With r2SCAN, we obtain for orthorhombic titanium (Cmcm) a shear modulus of 48.5 GPa, a Young's modulus of 125 GPa, a Poisson ratio of 0.29, a density of 4.61 g/cm³, a hydrostatic bulk modulus of 98.2 GPa and a universal anisotropy index of 0.30. When Ti (P63/mmc) is measured, the shear modulus is 45 GPa (polycrystal, 298 K, commercial purity, grade 1, typical, torsion), the Young's modulus is 115.7 GPa (293 K) and the Poisson's ratio is 0.308 (298 K, ultrasonic sound velocities). When Ti (hcp, P63/mmc) is measured, the bulk modulus is 107 GPa (polycrystal). When Ti (α, hexagonal, P63/mmc) is measured, the density is 4.5 g/cm³.

With r2SCAN, we obtain for tetragonal BaAu₁₂ (I4/mmm) a shear modulus of 17.3 GPa, a Young's modulus of 49.4 GPa, a Poisson ratio of 0.43, a density of 16.2 g/cm³, a hydrostatic bulk modulus of 117 GPa and a universal anisotropy index of 2.1.

Calculations on Pt2SbS4 (I41/a) with r2SCAN yield a shear modulus of 38.5 GPa, a Young's modulus of 101 GPa, a Poisson ratio of 0.31, a density of 7.90 g/cm³, a hydrostatic bulk modulus of 89.4 GPa and a universal anisotropy index of 1.6.

Calculations on monoclinic Ti₂Ta₂Mo₃ (C2/m) with r2SCAN yield a shear modulus of 67.0 GPa, a Young's modulus of 181 GPa, a Poisson ratio of 0.35, a density of 10.7 g/cm³, a hydrostatic bulk modulus of 200 GPa and a universal anisotropy index of 0.44.

Calculations on rhombohedral BaZrBi₂ (R-3m) with r2SCAN+rVV10 yield a shear modulus of 26.4 GPa, a Young's modulus of 67.3 GPa, a Poisson ratio of 0.27, a density of 7.91 g/cm³, a hydrostatic bulk modulus of 49.5 GPa and a universal anisotropy index of 2.6.

Calculations on YbAu2 (I4/mmm) with r2SCAN yield a shear modulus of 31.0 GPa, a Young's modulus of 83.2 GPa, a Poisson ratio of 0.34, a density of 15.1 g/cm³, a hydrostatic bulk modulus of 85.8 GPa and a universal anisotropy index of 0.91.

Calculations on hexagonal YAuGa (P6₃/mmc) with r2SCAN yield a shear modulus of 53.0 GPa, a Young's modulus of 134 GPa, a Poisson ratio of 0.27, a density of 9.46 g/cm³, a hydrostatic bulk modulus of 89.8 GPa and a universal anisotropy index of 0.40.

With r2SCAN, we obtain for hexagonal Ti₆MoSb₂ (P-62m) a shear modulus of 38.0 GPa, a Young's modulus of 103 GPa, a Poisson ratio of 0.36, a density of 6.37 g/cm³, a hydrostatic bulk modulus of 121 GPa and a universal anisotropy index of 1.7.

With r2SCAN, we obtain for monoclinic Sc₄Co₂Sn₅ (P2/m) a shear modulus of 46.7 GPa, a Young's modulus of 117 GPa, a Poisson ratio of 0.25, a density of 6.55 g/cm³, a hydrostatic bulk modulus of 76.8 GPa and a universal anisotropy index of 0.07.

Calculations on BaPd2SnS4 (I-42m) with r2SCAN yield a shear modulus of 23.0 GPa, a Young's modulus of 61.8 GPa, a Poisson ratio of 0.34, a density of 5.41 g/cm³, a hydrostatic bulk modulus of 60.2 GPa and a universal anisotropy index of 0.82.

With r2SCAN, we obtain for trigonal RhCu₂ (P-3m1) a shear modulus of 80.6 GPa, a Young's modulus of 213 GPa, a Poisson ratio of 0.32, a density of 10.3 g/cm³, a hydrostatic bulk modulus of 197 GPa and a universal anisotropy index of 1.0.

With r2SCAN+rVV10, we obtain for monoclinic La₄PSe₂S (P2/m) a shear modulus of 42.5 GPa, a Young's modulus of 108 GPa, a Poisson ratio of 0.27, a density of 5.91 g/cm³, a hydrostatic bulk modulus of 78.2 GPa and a universal anisotropy index of 1.8.

Calculations on orthorhombic SrPtIn₄ (Cmcm) with r2SCAN yield a shear modulus of 30.3 GPa, a Young's modulus of 77.9 GPa, a Poisson ratio of 0.29, a density of 8.34 g/cm³, a hydrostatic bulk modulus of 60.8 GPa and a universal anisotropy index of 0.62.

With r2SCAN, we obtain for tetragonal Ti₄IrPd₃ (P4/mmm) a shear modulus of 69.1 GPa, a Young's modulus of 184 GPa, a Poisson ratio of 0.33, a density of 9.51 g/cm³, a hydrostatic bulk modulus of 180 GPa and a universal anisotropy index of 0.60.

Calculations on monoclinic potassium tetrachloroaurate(III) (P2₁/c) with r2SCAN+rVV10 yield a shear modulus of 6.5 GPa, a Young's modulus of 17.2 GPa, a Poisson ratio of 0.32, a density of 3.88 g/cm³, a hydrostatic bulk modulus of 15.9 GPa and a universal anisotropy index of 0.82. Experimentally, it has a density of 3.75 g/cm³ (monoclinic).

Calculations on triclinic AgCo₂F₆ (P-1) with r2SCAN+U yield a shear modulus of 22.7 GPa, a Young's modulus of 62.0 GPa, a Poisson ratio of 0.37, a density of 4.91 g/cm³, a hydrostatic bulk modulus of 69.8 GPa and a universal anisotropy index of 0.97.

Calculations on hexagonal Mg₅Pd₂ (P6₃/mmc) with r2SCAN yield a shear modulus of 27.1 GPa, a Young's modulus of 71.8 GPa, a Poisson ratio of 0.32, a density of 4.20 g/cm³, a hydrostatic bulk modulus of 67.1 GPa and a universal anisotropy index of 0.13.

Calculations on monoclinic Cs₂Au₂Se₃ (C2/c) with r2SCAN+rVV10 yield a shear modulus of 6.1 GPa, a Young's modulus of 16.2 GPa, a Poisson ratio of 0.34, a density of 6.44 g/cm³, a hydrostatic bulk modulus of 16.1 GPa and a universal anisotropy index of 1.3.

With r2SCAN, we obtain for hexagonal Nb₂Fe₃Si (P6₃/mmc) a shear modulus of 109 GPa, a Young's modulus of 272 GPa, a Poisson ratio of 0.25, a density of 7.89 g/cm³, a hydrostatic bulk modulus of 178 GPa and a universal anisotropy index of 0.22.

Calculations on Hf2TiTe4 (C2/m) with r2SCAN+rVV10 yield a shear modulus of 39.4 GPa, a Young's modulus of 96.7 GPa, a Poisson ratio of 0.23, a density of 8.38 g/cm³, a hydrostatic bulk modulus of 58.2 GPa and a universal anisotropy index of 0.80.

Calculations on triclinic BaAs₂Te₂Se₆ (P-1) with r2SCAN+rVV10 yield a shear modulus of 9.4 GPa, a Young's modulus of 24.8 GPa, a Poisson ratio of 0.32, a density of 5.06 g/cm³, a hydrostatic bulk modulus of 21.3 GPa and a universal anisotropy index of 2.4.

Calculations on orthorhombic BaCo₂Ge₂ (Fddd) with r2SCAN yield a shear modulus of 33.5 GPa, a Young's modulus of 87.6 GPa, a Poisson ratio of 0.31, a density of 6.74 g/cm³, a hydrostatic bulk modulus of 74.9 GPa and a universal anisotropy index of 0.52.

With r2SCAN, we obtain for orthorhombic Sc₃Se₂ (Pnma) a shear modulus of 58.8 GPa, a Young's modulus of 145 GPa, a Poisson ratio of 0.23, a density of 4.87 g/cm³, a hydrostatic bulk modulus of 89.0 GPa and a universal anisotropy index of 0.15.

Calculations on hexagonal YSc₂B₆ (P6/mmm) with r2SCAN yield a shear modulus of 181 GPa, a Young's modulus of 409 GPa, a Poisson ratio of 0.13, a density of 4.17 g/cm³, a hydrostatic bulk modulus of 184 GPa and a universal anisotropy index of 0.05.

Calculations on hexagonal Y₂In (P6₃/mmc) with r2SCAN yield a shear modulus of 29.7 GPa, a Young's modulus of 75.8 GPa, a Poisson ratio of 0.28, a density of 5.70 g/cm³, a hydrostatic bulk modulus of 56.7 GPa and a universal anisotropy index of 0.70.

With r2SCAN, we obtain for Na2Cd3(P2O7)2 (P-1) a shear modulus of 32.6 GPa, a Young's modulus of 85.8 GPa, a Poisson ratio of 0.31, a density of 4.30 g/cm³, a hydrostatic bulk modulus of 73.9 GPa and a universal anisotropy index of 0.90.

Calculations on tetragonal Sc₉HfZr₂ (P4/mmm) with r2SCAN yield a shear modulus of 28.5 GPa, a Young's modulus of 74.1 GPa, a Poisson ratio of 0.30, a density of 4.39 g/cm³, a hydrostatic bulk modulus of 62.3 GPa and a universal anisotropy index of 1.0.

Calculations on C16H20Cl2NiO10 (P-1) with r2SCAN+rVV10 yield a shear modulus of 6.7 GPa, a Young's modulus of 17.6 GPa, a Poisson ratio of 0.31, a density of 1.75 g/cm³, a hydrostatic bulk modulus of 13.4 GPa and a universal anisotropy index of 5.7.

With r2SCAN, we obtain for tetragonal Sc₂VGaC (P4/mmm) a shear modulus of 91.0 GPa, a Young's modulus of 217 GPa, a Poisson ratio of 0.19, a density of 4.58 g/cm³, a hydrostatic bulk modulus of 118 GPa and a universal anisotropy index of 0.36.

Calculations on orthorhombic Sr₂IrSi₃ (Fmmm) with r2SCAN yield a shear modulus of 44.2 GPa, a Young's modulus of 109 GPa, a Poisson ratio of 0.24, a density of 5.38 g/cm³, a hydrostatic bulk modulus of 66.2 GPa and a universal anisotropy index of 0.55.

Calculations on tetragonal Sn₅Se₄S (I4/mmm) with r2SCAN+rVV10 yield a shear modulus of 32.2 GPa, a Young's modulus of 81.0 GPa, a Poisson ratio of 0.26, a density of 5.95 g/cm³, a hydrostatic bulk modulus of 56.3 GPa and a universal anisotropy index of 2.3.

Calculations on tetragonal ZnNi₂O₄ (I4₁/a) with r2SCAN+U yield a shear modulus of 69.2 GPa, a Young's modulus of 185 GPa, a Poisson ratio of 0.34, a density of 5.95 g/cm³, a hydrostatic bulk modulus of 190 GPa and a universal anisotropy index of 0.76.